1. ZnHgSeTe (space group P3m1): r2SCAN+D3(BJ) atomic volume 28.4 Å³ per atom
2. Ti₄CN₃ (space group C2/m): GGA-PBEsol atomic volume 9.4 Å³ per atom
3. ZrHfBa₂O₆ (space group P4/mmm): GGA-PBE atomic volume 15.0 Å³ per atom
4. AlN (space group Fm-3m): PW91 atomic volume 8.5 Å³ per atom [lab value: AlN (P63mc): volume = 10.43 Å³/atom (diffraction)]
5. AlB3N4 (space group P-43m): revPBE atomic volume 7.1 Å³ per atom
6. Zn4S3O (space group P-43m): GGA-PBE atomic volume 18.0 Å³ per atom
7. HfTi2N3 (space group P-3m1): GGA-PBE atomic volume 10.4 Å³ per atom
8. Ga3AlP3Sb (space group Cm): PET-OMAD-S (machine-learned potential) atomic volume 22.1 Å³ per atom
9. NbZrHfTe₆ (space group Cm): PBE+D3(BJ) atomic volume 27.0 Å³ per atom
10. WNbVTaO₈ (space group Imm2): r²SCAN atomic volume 11.0 Å³ per atom
11. Fe₂BaS₄ (space group I4/m): PET-OMat-S (machine-learned potential) atomic volume 21.8 Å³ per atom
12. AlGaAs₂ (space group Pmn2₁): PET-MAD-S 1.6 (machine-learned potential) atomic volume 22.9 Å³ per atom
13. Ru₂GeSi (space group Pmn2₁): GGA-PBEsol atomic volume 13.9 Å³ per atom
14. GaInSc₂O₆ (space group R3): MACE-MPA-0 (machine-learned potential) atomic volume 11.8 Å³ per atom
15. Cu₂WTi (space group P4mm): EAM (force field) (remark: doubtful: it relaxed to a cell whose proportions differ from the given one's by over 8%) atomic volume 14.5 Å³ per atom
16. Bi₂SeS₂ (space group Pm): SevenNet-l3i5+D3(BJ) (machine-learned potential) atomic volume 26.2 Å³ per atom